r²SCAN+D3(BJ)-ATM+SOC predicts that Al₃CuAg₂ (space group #156) has a cell volume per atom of 15.3 A^3/atom.
BEEF-vdW gives Co2NiAl (space group P4/mmm) a cell volume per atom of 11.5 A^3/atom.
DFT (LDA) gives In₃ScZn₂O₈ (space group #166) a cell volume per atom of 12.2 A^3/atom.
DFT-PBEsol predicts that CsRbK2Au2P2 (space group Pm) has a cell volume per atom of 29.6 A^3/atom.
PET-OMAD-S (machine-learned potential) gives MgCaScIn (space group F-43m) a cell volume per atom of 24.5 A^3/atom.
rMS-RPBEl predicts that AuCa₂ (space group #64) has a cell volume per atom of 36.1 A^3/atom.
DFT-PBEsol gives ZnMoO4 (space group P21/c) (-1% biaxial strain in the (001) plane) a cell volume per atom of 25.8 A^3/atom. As measured, unstrained ZnMoO4 (P-1) has a volume of 14.27 Å³/atom (diffraction).
DFT (LDA) predicts that trizirconium tetranitride (Zr₃N₄) (space group #166) ((0001) in-plane biaxial strain of +0.8%) has a cell volume per atom of 12.0 A^3/atom. In experiments on unstrained Zr3N4 (I-43d), the volume is 10.94 Å³/atom (diffraction).
PET-OMat-S (machine-learned potential) predicts that Ta2O5 (space group Pmmn) (-1% biaxial strain in the (001) plane) has a cell volume per atom of 14.0 A^3/atom. When unstrained Ta2O5 (Pmmm) is measured, the volume is 12.73 Å³/atom (diffraction).
DFT-PBEsol gives Sn₂ZnCdAs₄ (space group #82) (P = 6 GPa) a cell volume per atom of 24.3 A^3/atom.
hybrid DFT (HSE06) predicts that Ga₅InSb₆ (space group #146) ((0001) in-plane biaxial strain of -1%) has a cell volume per atom of 29.3 A^3/atom.
hybrid DFT (HSE06) predicts that In4Ni4BiSb3 (space group P-43m) has a cell volume per atom of 20.3 A^3/atom.
DFT (r2SCAN) gives ZnMgO₂ (space group #187) ((101̄0) in-plane biaxial strain of +3%) a cell volume per atom of 11.4 A^3/atom.
DFT (r2SCAN) gives NbMo5 (space group P2/m) a cell volume per atom of 16.0 A^3/atom.
HISS gives dimanganese nitride (Mn₂N) (space group #194) (P = 4 GPa) a cell volume per atom of 8.5 A^3/atom.
DFT (r2SCAN) gives Hf₄N (space group #221) (uniaxially strained by -2.25% along [001]) a cell volume per atom of 18.1 A^3/atom.
MACE-MPA-0 (machine-learned potential) predicts that SrSn2S3 (space group C2/m) has a cell volume per atom of 26.2 A^3/atom.
rVV10 gives HgCaO₂ (space group #194) a cell volume per atom of 17.8 A^3/atom.
DFT (r2SCAN) gives Li₂CsAs (space group #166) a cell volume per atom of 27.3 A^3/atom.
DFT (r2SCAN) gives vanadium trichloride (VCl₃) (space group #167) a cell volume per atom of 21.3 A^3/atom. When VCl3 (R-3) is measured, the volume is 22.62 Å³/atom (diffraction).
r²SCAN+SOC gives RuWV₃Ta (space group #44) a cell volume per atom of 14.5 A^3/atom.
DFT-PBEsol predicts that GeSiO₄ (space group #17) has a cell volume per atom of 15.5 A^3/atom.
DFT (r2SCAN) gives Ca4PbTe5 (space group I4/mmm) (at 2 GPa) a cell volume per atom of 31.6 A^3/atom.
DFT-PBEsol predicts that CdHe₂HfF₆ (space group #225) has a cell volume per atom of 14.9 A^3/atom.